Calculated properties

Compound	Space group	Case	Method	Remark	Cell volume per atom [Å³ per atom]	measured
alpha-Ta2C	P-3m1	-	r2SCAN	-	13.8	volume 13.77 Å³/atom (293 K, diffraction)
C7H10O5	P21	at 2 GPa	PET-MAD-S 1.6+D3(BJ) (machine-learned potential)	-	7.9	C7H10O5 (P21) at ambient pressure: volume 8.64 Å³/atom (293 K, diffraction)
LuFeC2	P4/nmm	-	PBEsol	-	10.6	-
KNCO	R3m	-	PET-OMat-S (machine-learned potential)	-	21.0	-
Zr₃W₃C₅ (zirconium tungsten carbide)	Cm	-	r2SCAN	-	12.6	-
SnGeTe2	P4/mmm	-	SCAN	-	28.9	-
intermetallic Ca₄Ni₄Al	C2/m	-	PBEsol	-	19.8	-
intermetallic Cu₃AuLi₆	C2	-	PBEsol	-	13.5	-
intermetallic CoNi₃Al₄	Pmmm	under biaxial strain of +2% in the (100) plane	MACE-MPA-0 (machine-learned potential)	-	12.1	-
La3LuCo4Sn2	Amm2	-	BEEF-vdW	doubtful	21.9	-
intermetallic MoWPt₄	C2/m	under biaxial strain of +0.8% in the (100) plane	EAM (force field)	-	15.9	-
intermetallic VMn₂	Fd-3m	-	r2SCAN	-	11.6	-